Compound	Space group	System	Theory	Remark	Result	experimental value
GaRhV	I4mm	-	MACE-MPA-0 (machine-learned potential)	-	incompressibility 154 GPa	-
ordered Cs0.5RbK0.5S	P-4m2	+1.2% [100] uniaxial strain	r2SCAN	without LO-TO splitting	maximum zone-center phonon frequency (no LO-TO splitting) 179 1/cm	-
GaZnNb4C2	P-6m2	-	PBEsol	-	incompressibility 180 GPa	-
CuRh	P4/nmm	-	r2SCAN	-	E_form 0.0 eV/atom	-
RhLiNa2Cl6	R3	-	PBEsol	-	static εr 6	-
Pt3Ca2Sb	R-3m	-	PBEsol	-	E_form -0.9 eV/atom	-
Ag2Rh3Sb	P-3m1	-	HSE06	-	N(E) within ~0.2 eV of EF 0.541 states/eV per atom; G_Hill 40.53 GPa; modulus of elasticity (Hill average) 113.0 GPa; elastic constant C11 273.1 GPa; elastic constant C12 149.4 GPa; elastic constant C13 109.8 GPa	-
Rh2Cu3	R-3m	-	PET-MAD-S 1.6 (machine-learned potential)	-	cell volume per atom 13 Å³ per atom	-
AgGaSe2 (silver gallium diselenide)	P42/m	-	r2SCAN	-	elastic constant C33 47.10 GPa; elastic constant C44 1.40 GPa; Poisson's ratio (Voigt–Reuss–Hill average) 0.299	-
ordered Sn0.5Ge1.5C	P3m1	pressurized to 5 GPa	LDA	-	min. optical phonon freq. at Γ (imag. as negative) 67.67 1/cm	-
Ru4FeMnTa2	I4/mmm	-	PBEsol	-	min. optical phonon freq. at Γ (imag. as negative) 85.26 1/cm	-
VTaSi2P2	P4mm	in the TaVSi2As2 lattice	r2SCAN	-	min. optical phonon freq. at Γ (imag. as negative) 117.2 1/cm	-
NaO3 (sodium ozonide)	Imm2	-	HSE06	-	cell volume per atom 13 Å³ per atom	volume 13.33 Å³/atom (diffraction)
Y3RuAl3Sn2	P-62m	-	HISS	-	N(E) within ~0.2 eV of EF 0.173 states/eV per atom	-
ordered Co2Si0.5Ge0.5	P4/mmm	-	r2SCAN	doubtful	cell volume per atom 13 Å³ per atom	-
GaAgI4	I-4	pressurized to 3 GPa	PBEsol	-	static εr 7	-
ZnSiN2	R3m	-	LDA	-	cell volume per atom 10 Å³ per atom	-
Al6As5Sb	P3m1	+3% equibiaxial strain in (0001)	r2SCAN	-	cell volume per atom 25 Å³ per atom	-
CaMoO4 (calcium molybdate)	Cmcm	-	PBEsol	-	theoretical bandgap 3.8 eV	CaMoO4 (I41/a): band gap 4.76 eV (single crystal, optical absorption edge)
HfZr4MoN6	P3m1	-	r2SCAN-L	-	N(E) within ~0.4 eV of EF 0.423 states/eV per atom	-
MgNa2SiTe4	I-42m	-	vdW-DF2	-	electron effective mass 0.35 m₀	-
ordered In0.25Ga0.75As0.25Sb0.75	Cm	pressurized to 3 GPa	optB88-vdW	-	theoretical bandgap 0.0 eV	-
SnTaHf2	Cmcm	-	PBEsol	-	Debye temperature derived from elastic moduli 244.9 K	-
ordered Sr0.25Ca0.75SbN	Cm	-	PET-OMAD-S (machine-learned potential)	-	incompressibility 53 GPa	-